Computed values

* Cs2SnP2Se6 in P21/c: r2SCAN+rVV10 length of lattice vector a 10.080 Å, lattice constant b 12.770 Å, cell length c 11.274 Å, lattice angle β 94.26 °
* trippkeite (As2CuO4): SCAN (remark: without LO-TO splitting) ω_max(Γ) 783 cm^-1; vs observed: highest zone-centre phonon = 806.4 cm⁻¹ (tetragonal trippkeite (schafarzikite type), 295 K, Raman spectroscopy)
* O2Ru in P42/mnm, No. 136: BEEF-vdW magnetic moment 0.00 μB per atom
* spinel MnO4V2: MS2 effective isotropic shear modulus μ 53.4 GPa, polycrystalline elastic modulus E 145 GPa, isotropic Poisson ratio ν 0.361, elastic tensor component C11 223 GPa, elastic tensor component C12 150 GPa, elastic tensor component C13 150 GPa
* KP3Si2 in C2/c, No. 15: r2SCAN0 length of lattice vector a 10.143 Å, lattice constant b 10.143 Å, cell length c 21.103 Å, lattice angle β 96.92 °
* OTeTh in P4/nmm, No. 129: revTPSS calculated minimum direct band gap 0.14 eV; vs observed: optical gap = 1.45 eV (at an unstated temperature, by optical absorption, on a single crystal)
* A15 Nb3Sn: HSEsol magnetic moment 0.18 μB per atom
* zircon-type HoO4V: DFT-HSE06 length of lattice vector a 7.095 Å, cell length c 6.235 Å; vs observed: a = 7.06, c = 6.25 Å (diffraction)
* Ni3Ta in P21/m, No. 11: DFT-r2SCAN magnetic moment 0.00 μB per atom
* L10 MnPt: RPBE ΔE_f -0.56 eV/atom
* CdI2-type VCl2 in P-3m1: vdW-DF2 length of lattice vector a 3.681 Å, cell length c 5.886 Å; vs observed: a = 3.601, c = 5.835 Å (CdI2 type)
* TbB2 in P6/mmm: revPBE cell volume per atom 12.5 Å³/atom; vs observed: volume = 12.20 Å³/atom (diffraction)